DFT results

crystal	space group	functional	magnetic moment [μB/atom]	experiment
SrRu3B2	P6/mmm	DFT (r2SCAN)	0.3	-
MnCoNiAl	F-43m	hybrid DFT (HSE06)	1.3	MnCoNiAl (alloy, Pm-3m): saturation moment per atom 1.175 μB (5 K, magnetisation isotherm to 50 kOe)
CaNiGe	P4/nmm	DFT (r2SCAN)	0.0	-
RbCrSe	P4/nmm	DFT (r2SCAN)	0.0	-
Gd3TlB4	P-6m2	DFT (r2SCAN)	2.8	-
GdTiGe	I4/mmm	DFT (r2SCAN)	3.0	saturation moment per atom 2.333 μB (polycrystal, 10 K, saturation magnetisation)
TiNi6Si	P4/mmm	DFT (r2SCAN)	0.0	-
WCrB	P-62m	DFT-PBE	0.0	-
Li2YScO4	P4_122	DFT (r2SCAN)	0.0	-
MnNi2P2	P-3m1	r2SCAN+rVV10	0.0	-
thortveitite-type Mn2P2O7	C2/m	r2SCAN+U+rVV10	0.0	-
Pa3Rh3Sb4	I-43d	r2SCAN+rVV10	0.0	-
AuCu3-type NpPd3	-	DFT-PBE	0.0	-
IrVO4	P2/c	DFT (r2SCAN)	0.0	-
KBePO4	P31c	DFT (r2SCAN)	0.0	-
BaBiO2Br	P4/mmm	r2SCAN+rVV10	0.0	-